Computed values

Within DFT (r2SCAN), HfZr3Ni2Ge2Si2 (Cm) (under an applied pressure of 10 GPa) is found to have a lattice constant a of 9.674 Å, a lattice constant b of 3.827 Å, a lattice constant c of 9.400 Å, a density of 8.335 g/cm³, a mean distance to the nearest neighbour of 2.448 Å and a shortest distance from Zr to its first shell of neighbours of 2.667 Å.

Within hybrid DFT (HSE06), Ga2Se2Te (I41md) (+1.5% (001) biaxial strain) is found to have a lattice constant a of 7.459 Å, a lattice constant c of 10.80 Å, a density of 4.697 g/cm³, a mean distance to the nearest neighbour of 2.459 Å, a shortest distance from Te to its first shell of neighbours of 2.579 Å and a longest distance from Te to its first shell of neighbours of 2.579 Å. In experiments on unstrained Ga2Se2Te (I41md), a = 7.261, c = 10.72 Å (diffraction).

Within DFT (r2SCAN), Cu2HgGeSe3Te (Cm) ([010] axis strained uniaxially by +2.4%) is found to have a lattice constant a of 8.364 Å, a lattice constant b of 8.527 Å, a lattice constant c of 6.907 Å, a density of 6.416 g/cm³, a mean distance to the nearest neighbour of 2.474 Å and a shortest distance from Cu to its first shell of neighbours of 2.416 Å.

CoNiCu4Al4 (Cm) was studied in DFT (r2SCAN), where its lattice constant a equals 11.58 Å, its lattice constant b equals 4.009 Å, its lattice constant c equals 6.668 Å, its density equals 6.154 g/cm³, its mean distance to the nearest neighbour equals 2.401 Å and its β of the conventional cell equals 123.3 °.

Within HSE06+D3, Hf2Zr2Se7Te (Pm) is found to have a lattice constant a of 6.540 Å, a lattice constant b of 3.790 Å, a lattice constant c of 12.82 Å, a density of 6.373 g/cm³, a mean distance to the nearest neighbour of 2.680 Å and a β of the conventional cell of 90.19 °.

CuO2 (Cmcm) was studied in r2SCAN+D3(BJ), where its lattice constant a equals 2.946 Å, its lattice constant b equals 9.835 Å, its lattice constant c equals 3.758 Å, its density equals 5.829 g/cm³, its mean distance to the nearest neighbour equals 1.943 Å and its shortest distance from Cu to another atom equals 1.940 Å.

CdHg4Se3STe (C2221) was studied in DFT (r2SCAN), where its lattice constant a equals 6.222 Å, its lattice constant b equals 30.78 Å, its lattice constant c equals 6.222 Å, its density equals 7.310 g/cm³, its mean distance to the nearest neighbour equals 2.637 Å and its shortest distance from Te to its first shell of neighbours equals 2.812 Å.

Within DFT (r2SCAN), BaAgPO4 (P-42c) is found to have a lattice constant a of 5.630 Å, a lattice constant c of 8.670 Å, a density of 4.111 g/cm³ and a mean distance to the nearest neighbour of 1.812 Å.

VFeAs2 (Pmc21) (parallel (FM) spin order) was studied in DFT (PBEsol), where its lattice constant a equals 3.284 Å, its lattice constant b equals 6.111 Å, its lattice constant c equals 5.549 Å, its density equals 7.654 g/cm³ and its mean distance to the nearest neighbour equals 2.370 Å.

MoPtGa (Cmmm) was studied in DFT (r2SCAN), where its lattice constant a equals 3.876 Å, its lattice constant b equals 11.77 Å, its lattice constant c equals 4.011 Å, its density equals 13.10 g/cm³, its mean distance to the nearest neighbour equals 2.607 Å and its shortest distance from Mo to its first shell of neighbours equals 2.516 Å.

Fe3AlN4 (R3m) (+1.2% (0001) biaxial strain) was studied in DFT (PBEsol), where its lattice constant a equals 3.045 Å, its lattice constant c equals 28.79 Å, its density equals 5.398 g/cm³, its mean distance to the nearest neighbour equals 1.820 Å, its shortest distance from Al to its first shell of neighbours equals 1.841 Å and its longest distance from Al to its first shell of neighbours equals 1.952 Å.

Within DFT (PBEsol), Fe5CoNi2 (I4/mmm) (+2% (001) biaxial strain) is found to have a lattice constant a of 3.509 Å, a lattice constant c of 14.43 Å, a density of 8.518 g/cm³, a mean distance to the nearest neighbour of 2.480 Å, a shortest distance from Ni to its first shell of neighbours of 2.479 Å and a longest distance from Ni to its first shell of neighbours of 2.481 Å.